r²SCAN+rVV10 run on CaSnSe2 (P4/mmm) finished: ρ_calc = 4.98 g cm⁻³, energy above the lowest-energy combination of other phases = 24 meV per atom, cohesive energy per atom = 4.15 eV/atom, total DOS at the Fermi energy = 0.00 per eV per atom
r2SCAN run on LaMg4In2 (P42/mnm) finished: net spin moment = 0.00 μB/atom
HSE06 run on orthorhombic Ca3SbAs (#59) finished: calculated E_gap = 1.24 eV
the study of doping limits (r²SCAN+rVV10, against HSE06's band edges) run on rhombohedral ordered CdTe0.5Se0.5 (#160) finished: E_CBM − E_pin for n-type doping = -0.729 eV, p-type pinning energy relative to the VBM = -0.31 eV
r²SCAN+U run on monoclinic Ca12Fe3Al4Zr8SbSi4O48 (#5) finished: calculated E_gap = 0.62 eV
RPBE run on hexagonal Hf3Cu4Ge2 (#189), (11-21) face finished: ΔE_N (RPBE) = -1.68 eV
r²SCAN+rVV10 run on pyrargyrite Ag3SbS3 (R3c) finished: net spin moment = 0.00 μB/atom
r2SCAN run on orthorhombic Cu2CdSnTe2S2 (#42), neutral V_{Cu} center, Cu-rich chemical potentials finished: formation energy = 0.31 eV
r²SCAN+rVV10 run on orthorhombic K2GeAs2 (#72) finished: ρ_calc = 3.31 g cm⁻³, energy above the lowest-energy combination of other phases = -25 meV per atom, cohesive energy per atom = 2.92 eV/atom
r2SCAN run on orthorhombic YNi4Pt (#65), (010) face finished: γ_surf = 1.94 J/m2
r2SCAN run on tetragonal WCr2 (#139), (102) face, ISPIN = 1 finished: work function = 4.63 eV
r2SCAN run on triclinic Ag2Mo2O7 (silver dimolybdate) (#2), (010) face finished: IP = 7.37 eV
r²SCAN+rVV10 run on TaNiB (Cmcm) finished: ρ_calc = 12.72 g cm⁻³, energy above the lowest-energy combination of other phases = 36 meV per atom, cohesive energy per atom = 7.17 eV/atom, total DOS at the Fermi energy = 0.33 per eV per atom
r2SCAN run on Sc2NbCrC3 (C2/m), (10-1) surface finished: work function = 3.18 eV
r²SCAN+rVV10 run on hexagonal ErNiIn (#189) (remark: 4f moments left out) finished: net spin moment = 0.00 μB/atom
HSE06 run on BiGaO3 (Pcca) finished: calculated direct band gap = 3.15 eV, calculated band gap in the presence of spin-orbit coupling = 2.89 eV
r²SCAN+rVV10 run on tetragonal Ag2BeSnSe4 (#121) finished: elongation of the Wulff shape = 1, Wulff shape flatness = 1.03, area fraction of the dominant facet family in the Wulff shape = 31 %, mean surface energy of the equilibrium morphology = 0.51 J/m2, energy of formation of a 5 nm nanocrystal = -0.301 eV/atom, sphericity of the Wulff shape = 0.97
G0W0@r²SCAN (with r²SCAN's spin-orbit coupling added) run on tetragonal BaLa2ZnS5 (#140) finished: calculated G0W0+SOC direct band gap = 2.63 eV, smallest vertical gap minus band gap by single-shot GW including spin-orbit effects = 0.00 eV
r²SCAN+rVV10 run on perovskite barium hafnium sulfide, (101) face (remark: may be polar) finished: γ_surf = 0.78 J/m2
r²SCAN+rVV10 run on Ag3BiSe4 (P-1) finished: ρ_calc = 7.29 g cm⁻³, energy above the lowest-energy combination of other phases = 110 meV per atom, cohesive energy per atom = 2.95 eV/atom
r²SCAN+rVV10 run on monoclinic Al2Se3 (aluminum selenide) (#9) finished: formation energy = -0.99 eV/atom; vs experimental value: formation enthalpy -1.175 eV/atom (powder, 298 K, tabulated standard enthalpy of formation)
r2SCAN run on rhombohedral Ga2Ti5N3 (#166), (10-11) face finished: γ_surf = 1.96 J/m2
r²SCAN+rVV10 run on GaSbSe3 (Cmc21) finished: atomic volume = 27.5 Å³ per atom
r²SCAN+rVV10 run on orthorhombic Cu16Cd7FeSn8Te16S16 (#42) finished: largest local moment = 3.20 μB, magnetisation μ0M = 0.00 T, energy gain of the FM state over the most stable alternative spin configuration = -2 meV per magnetic atom